DFT results

formula	space group	case	theory	remark	result	experimental value
PtSSe	C2/m	+1.2% biaxial strain in the (100) plane	rVV10	-	strain-induced change in total energy 3.307 meV/atom; average in-plane stress (tensile positive) 1.980 GPa	-
Hf2SSe2Te	P3m1	-	r2SCAN+D3(BJ)	-	N(E) within ~0.2 eV of EF 0.176 states/eV per atom	-
L12 Pt3Sn	Pm-3m	-0.5% biaxial strain in the (111) plane	vdW-DF-C09	-	mean atomic volume 16.2 A^3/atom	unstrained Pt3Sn (Pm-3m): volume 16.00 Å³/atom (diffraction)
Ag2InAlS2Se2	C2	-	r2SCAN	-	highest zone-center phonon frequency of the computed cell 423.3 cm⁻¹	-
Tl4CdP4S	R3m	-	r2SCAN	-	ρ_calc 6.612 g/cm3; average distance from each atom to its closest neighbor 2.588 angstrom; a-axis lattice constant 4.258 angstrom; c-axis length 52.11 angstrom; mean distance between the thallium site and the 4 closest atoms 2.610 angstrom	-
VNO	P21/c	using the NbNO cell parameters	PBEsol	-	average distance from each atom to its closest neighbor 1.786 angstrom; mean distance between the vanadium site and the 7 closest atoms 2.106 angstrom	-
Sn9Si	R3m	+1% (0001) biaxial strain	r2SCAN	without LO-TO splitting	top zone-centre optical mode 322 cm⁻¹	-
CrZnF6	R-3	+2.4% uniaxial deformation along [0001], cell otherwise fixed	HISS	-	lowest q = 0 optical phonon frequency ν_opt (minus sign if imaginary) 82.25 cm⁻¹	-